First-principles data

When tetragonal NiMgO₂ [P4/mmm] is calculated with r2SCAN+rVV10, the largest on-site spin moment is 1.701 Bohr magnetons.

When TaNi2In [Fm-3m] is calculated with DFT (PBEsol) (remark: without LO-TO splitting), the highest phonon wavenumber at q = 0 (without LO–TO splitting) is 198 cm⁻¹.

We ran r2SCAN meta-GGA on Cr3SnGe2 [P6/mmm] and found that its ΔE_f is 0.25 eV atom⁻¹.

We ran HSE06 hybrid DFT on monoclinic BiCd₂Ba₄As₃ [Cm] and found that its electron band mass is 0.13 m_e.

We ran DFT (PBEsol) on Zn3Al [Imm2] and found that its cell volume per atom is 14.9 Å³ per atom.

We ran HSE06 hybrid DFT on Mg2Pd3Sb [P-3m1] and found that its cell volume per atom is 16.6 Å³ per atom.

When tetragonal PbSnIn₂ [I4̄m2] (uniaxially strained by +2% along [010]) is calculated with HSE06 hybrid DFT, the near-Fermi-level density of states (DOS, window half-width ≈ 0.2 eV) is 0.471 states/eV per atom and the longitudinal stress in uniaxial tension (+) or compression (−) is 0.173 GPa.

We ran DFT (PBEsol) on tetragonal Co₅Ag₂ [I4/mmm] and found that its lowest Γ-point phonon frequency excluding acoustic modes (imaginary reported as negative) is 72.14 cm⁻¹.

Experiment gives TiSe2 (P-3m1) a volume of 21.60 Å³/atom (diffraction). We ran DFT-LDA on cubic TiSe₂ [Fd3̄m] and found that its cell volume per atom is 20.3 Å³ per atom.

When TaNbMo2 [Fm-3m] is calculated with r2SCAN meta-GGA, the dimensionless electron–phonon coupling λ_el-ph is 0.275 and the average distance an electron travels between collisions at 300 K is 15.62 nm.

When orthorhombic AgSr₂ [Pnnm] is calculated with AM05 (remark: without LO-TO splitting), the highest phonon wavenumber at q = 0 (without LO–TO splitting) is 145 cm⁻¹.

We ran HSE06 hybrid DFT on Zr2SbP [P63/mmc] and found that its cell volume per atom is 20.9 Å³ per atom.